[PET-OMat-S (machine-learned potential)] Co-Ni-Cu compound CoNi3Cu2 in P-3m1, trigonal: lowest optical phonon at the zone centre (negative if imaginary) = 111.2 cm⁻¹
[HSE12] Sc3RhGa3Si2 (scandium rhodium gallium silicide) in P31m, trigonal, point defect Mg_Sc, 1 out of 9: density of states within about 0.4 eV of the Fermi level = 0.193 states/eV per atom
[HSE06] Ag-Cu compound Ag4Cu in C2/c, monoclinic, (001) face, 4.6 Å thin film (remark: doubtful: it includes the strain energy of another functional's geometry): surface energy = 0.81 J/m²
[r2SCAN] TiRuIrAl in F-43m, (110) surface, 12.8 Å film: mean distance to the nearest neighbour = 2.577 Å, distance between the film's outermost nuclei = 10.94 Å, shortest distance between two atoms = 2.491 Å
[r2SCAN] MgZn7O8 (magnesium zinc oxide) in C2, monoclinic, neutral point defect V_Zn (site 3 of 4), calculated in a cell of 32 atoms: mean outward shift of the defect site's first shell of neighbours = 0.196 Å, largest shift of a host atom = 0.220 Å
[rVV10] Hf2ZrTiSe8 (hafnium zirconium titanium selenide) in P1, triclinic, neutral point defect V_Se (site 6 of 8), 24-site supercell, all Δμ = 0 relative to the elemental phases (remark: doubtful: it relaxed to a cell whose proportions differ from the given one's by over 8%): defect formation energy = 2.80 eV
[HSE06] Sc3PdAl3Si2 (scandium palladium aluminum silicide) in P-62m, hexagonal, (10-10) face, 11.4 Å thin film (remark: doubtful: it includes the strain energy of another functional's geometry): surface energy = 1.39 J/m²
[r2SCAN+SOC] Hf3Nb4C2N5 in Cm, monoclinic, neutral point defect V_N (site 3 of 5), 42-site supercell, all Δμ = 0 relative to the elemental phases (remark: doubtful: it includes the strain energy of another functional's geometry): defect formation energy = 3.16 eV
[PET-OMAD-S (machine-learned potential)] hcp silver: volume = 16.6 Å³ per atom [measured: volume = 17.81 Å³/atom (diffraction)]
[HSE06+D3(BJ)] TaSnS4 (tantalum tin sulfide) in C2/m, monoclinic, two-dimensional structure, layer count 5 (remark: doubtful): work function = 5.76 eV
[PET-OMat-S (machine-learned potential)] HfTi3C2 (hafnium titanium carbide) in P-3m1, trigonal: elastic constant C44 = 14.55 GPa, Poisson's ratio (Hill average) = 0.330
[HSE06] SrIr2P2 in P32, Ru substituting for Ir (site 1 of 2), 1 in 18: theoretical widest gap near the Fermi level = 0.562 eV, theoretical gap between filled and empty levels = 0.000 eV
[WC] YAuSi (yttrium gold silicide) in P63mc, hexagonal, point defect Zr_Y, 1 out of 8 (remark: doubtful: it includes the strain energy of another functional's geometry): substitution energy = 1.07 eV
[r2SCAN] potassium chromium disulfide (KCrS2) in P-3m1, trigonal: lattice constant a = 3.629 Å, lattice constant c = 7.214 Å, density = 3.133 g/cm³, mean distance to the nearest neighbour = 2.623 Å, shortest distance between two atoms = 2.453 Å
[HSE06] Ti-V-W-Mn compound TiVWMn in F-43m, cubic, (110) face, 8.5 Å thin film (remark: doubtful: it includes the strain energy of another functional's geometry): surface energy = 2.83 J/m²
[PBEsol] PdGaF6 (palladium gallium fluoride) in P-1, triclinic, (010) face, 3.7 Å thin film: surface energy = 0.40 J/m²
[PBEsol+D3(BJ)] BeZnS2 (beryllium zinc sulfide), (11-20) slab, roughly 7 Å in thickness, a {110} face of the cubic parent, outermost sulfur substituted with selenium: electron affinity = 3.22 eV
[PBEsol] Cr-Ir compound CrIr in Pmma, orthorhombic, (100) face, 8.3 Å thin film: mean distance to the nearest neighbour = 2.431 Å, distance between the film's outermost nuclei = 6.195 Å, shortest distance between two atoms = 2.378 Å
[SevenNet-l3i5 (machine-learned potential)] CsKTeCl4I2 in I-4m2, tetragonal: energy of mixing from Cs2TeCl4I2 and K2TeCl4I2 in the I4/mmm structure = 4.033 meV/atom
[r2SCAN+rVV10] RuBiSb in P21/c, (010) surface, 10.2 Å film: work function = 4.61 eV
[PBEsol] La-Rh-Co-Pt compound La6Rh2CoPt in R3, rhombohedral, neutral point defect Co_Rh (next to 6 La and 1 Pt), 30-site supercell, all Δμ = 0 relative to the elemental phases: defect formation energy = 1.35 eV
[r2SCAN+D3(BJ)] ThOHCl in R-3m, rhombohedral, neutral point defect V_Cl, calculated in a cell of 32 atoms: net spin moment of the cell = 1 μB, largest spin moment on one atom = 0.054 μB
[r2SCAN] BaSiSe3 in C2/m, monoclinic, point defect As_Se (3-fold site), with 8.33% arsenic: lattice constant a = 11.72 Å, lattice constant b = 9.493 Å, lattice constant c = 5.280 Å, mean distance from the doped site to its 2 nearest neighbours = 2.369 Å, change in volume per atom = 0.433 %
[r2SCAN] wurtzite ZnTe in P63mc, Fe substituting for Zn, 1 in 18: lattice constant a = 4.313 Å, lattice constant c = 7.100 Å, mean distance from the doped site to its 4 nearest neighbours = 2.638 Å, change in volume per atom = 0.019 %